Simulation summary

Q: What does HSE06 give for indium titanium fluoride (In<sub>2</sub>TiF<sub>6</sub>) (P-3m1) (uniaxial strain ∥ [1-100]: +1.6%)?
A: The mean atomic volume is 16.9 A^3/atom.

Task: estimate the PET-MAD-S 1.6 (machine-learned potential) result for SrAu4In2 (I4/mmm).
Answer: elastic stiffness coefficient c<sub>44</sub> 5.98 GPa, Poisson's ratio (Voigt–Reuss–Hill average) 0.409, aggregate compressional wave velocity V<sub>P</sub> 2.760 km s⁻¹, aggregate shear-wave velocity V<sub>S</sub> 1.085 km s⁻¹ and Debye temperature from elastic constants 131.5 K

Q: What does PBEsol give for MnBAsO (Pmc2<sub>1</sub>)?
A: The heat of formation is -0.65 eV atom⁻¹.

Q: What does HSE06+D3 give for C<sub>30</sub>H<sub>18</sub> (C2/c) (P = 8 GPa)?
A: The lattice constant a is 20.10 Å, the cell length b is 4.924 Å, the c is 15.28 Å, the mass density is 1.663 g cm⁻³, the average nearest-neighbour interatomic distance is 1.140 Å and the minimum first-shell distance around H is 1.074 Å.
In the lab, C30H18 (C2/c) shows a = 22.535, b = 5.356, c = 16.749 Å (173.15 K, X-ray diffraction, on the paper's own axes).

Task: estimate the PBEsol result for Al2Si2O7 (Fd-3m).
Answer: Poisson's ratio (Voigt–Reuss–Hill average) 0.337, aggregate compressional wave velocity V<sub>P</sub> 9.956 km s⁻¹, aggregate shear-wave velocity V<sub>S</sub> 4.939 km s⁻¹ and Debye temperature from elastic constants 814.1 K

Task: estimate the r2SCAN result for TaNbCo<sub>3</sub>Ni<sub>3</sub> intermetallic (Amm2).
Answer: DOS within ~0.2 eV of E<sub>F</sub> 0.543 states/eV per atom, spin polarisation in the vicinity of the Fermi level -20.42 %, shear modulus (VRH average) 97.11 GPa, Hill-averaged Young's modulus 252.0 GPa, largest single-site spin moment (m<sub>max</sub>) 1.080 Bohr magnetons and Poisson's ratio (Voigt–Reuss–Hill average) 0.297

Task: estimate the HSE06 result for Co3NiAl6 (Amm2).
Answer: magnetic moment 0.31 μB/atom

Q: What does SCAN+rVV10 give for ordered Cd<sub>0.8</sub>Hg<sub>0.2</sub>Se (I-4)?
A: The hole effective mass (harmonic mean over directions) is 0.135 m0.

Task: estimate the r2SCAN result for ordered LaAs<sub>0.8</sub>Sb<sub>0.2</sub> (Immm).
Answer: mean atomic volume 30.8 A^3/atom

Task: estimate the PET-OMat-S (machine-learned potential) result for Mn2IrCo2PdGa2 (P-4m2) (+2.4% biaxial strain in the (001) plane).
Answer: mean atomic volume 13.4 A^3/atom

Q: What does mBJ give for Hf2ZrSiSe8 (P-42m)?
A: The effective mass of electrons is 0.38 m0.

Task: estimate the HSE06 result for C<sub>10</sub>H<sub>14</sub>N<sub>4</sub>NiO<sub>10</sub> (P-1) (P = 2 GPa) (remark: doubtful).
Answer: hole effective mass (harmonic mean over directions) 4.713 m0

Task: estimate the PBEsol result for Sc<sub>4</sub>NiPt<sub>3</sub>Cu<sub>4</sub>Sn<sub>4</sub> (P-43m).
Answer: mean atomic volume 16.3 A^3/atom

Q: What does PBEsol give for TiNiCu (Cmcm)?
A: The mass density is 7.605 g cm⁻³, the average nearest-neighbour interatomic distance is 2.517 Å, the lattice constant a is 2.640 Å, the cell length b is 13.39 Å, the c is 4.204 Å and the average of the 12 shortest interatomic distances from the Ni site is 2.566 Å.

Q: What does r2SCAN give for Fe<sub>6</sub>CGe<sub>2</sub> (P-62m)?
A: The mean atomic volume is 11.1 A^3/atom.

Task: estimate the r2SCAN result for VCo2Si (Fm-3m).
Answer: heat of formation -0.48 eV atom⁻¹

Q: What does LDA give for TiTaNiCu2 (P4/nmm) (-2.4% biaxial strain in the (110) plane)?
A: The DOS within ~0.2 eV of E<sub>F</sub> is 0.577 states/eV per atom.

Q: What does r2SCAN give for magnesium cadmium tin oxide (Mg<sub>2</sub>CdSnO<sub>4</sub>) (Imm2)?
A: The hole effective mass (harmonic mean over directions) is 0.482 m0.

Task: estimate the r2SCAN result for K2CdSiS4 (I-42m).
Answer: mean atomic volume 27.9 A^3/atom

Task: estimate the PET-OMat-S (machine-learned potential) result for MnCo<sub>4</sub>In<sub>3</sub> intermetallic (R-3m) (+0.5% isotropic strain within the (0001) plane).
Answer: mean atomic volume 14.5 A^3/atom

Q: What does MACE-MPA-0 (machine-learned potential) give for rubidium zinc arsenide (RbZn<sub>4</sub>As<sub>3</sub>) (P4/mmm) (+1% biaxial strain parallel to (001), zero out-of-plane strain) (remark: without LO-TO splitting)?
A: The highest-frequency Γ mode without LO–TO splitting is 204 cm^-1.

Task: estimate the PBEsol result for Na<sub>2</sub>LaSbTe<sub>3</sub>S (Pm) (remark: doubtful).
Answer: effective mass of electrons 0.24 m0

Q: What does r2SCAN give for Ag<sub>3</sub>SeH (Pm-3m) (keeping the Na<sub>3</sub>SeH lattice)?
A: The calculated E<sub>g</sub> is 0.00 eV.

Q: What does DD-r²SCANH give for YLuAl2O6 (P-3m1, No. 164) (+1% strain applied along the [1-100] axis)?
A: The calculated E<sub>g</sub> is 6.51 eV.

Task: estimate the CAM-B3LYP result for rhombohedral ZnIn2S4 (R3m).
Answer: calculated E<sub>g</sub> 4.09 eV
In experiments on ZnIn2S4 (R3m), the band gap is 2.86 eV (single crystal, optical absorption at room temperature).

Q: What does PBEsol give for lithium barium copper oxide (LiBa<sub>2</sub>CuO<sub>4</sub>) (P4/mmm)?
A: The calculated min. direct gap is 0.651 eV.

Task: estimate the r²SCAN+D3(BJ) result for CBr<sub>4</sub> phase II (P = 2 GPa).
Answer: lowest zone-centre optic mode frequency (negative when imaginary) 18.79 cm^-1

Task: estimate the r2SCAN result for ScInAl2O6 (Cm) (on the lattice of InGaAl2O6).
Answer: static relative permittivity 14.0

Q: What does PBEsol give for strontium copper antimonide (SrCuSb<sub>2</sub>) (P4/nmm) (keeping the CaCuSb<sub>2</sub> lattice)?
A: The DOS within ~0.2 eV of E<sub>F</sub> is 0.416 states/eV per atom.

Task: estimate the r2SCAN result for CsLiInBi (R3m) (remark: doubtful).
Answer: effective mass of electrons 0.35 m0

Q: What does LDA give for MnPd intermetallic (P4/mmm)?
A: The DOS within ~0.4 eV of E<sub>F</sub> is 0.574 states/eV per atom and the largest single-site spin moment (m<sub>max</sub>) is 3.682 Bohr magnetons.
Measurements on MnPd (CuAuI type, P4/mmm) find an ordered moment of 4.4 μB (for Mn, 298 K, neutron diffraction).

Q: What does LDA give for Hf<sub>2</sub>Zr<sub>2</sub>Al<sub>3</sub> intermetallic (P6/mmm) (+2% biaxial strain parallel to (0001), zero out-of-plane strain)?
A: The DOS within ~0.2 eV of E<sub>F</sub> is 0.531 states/eV per atom.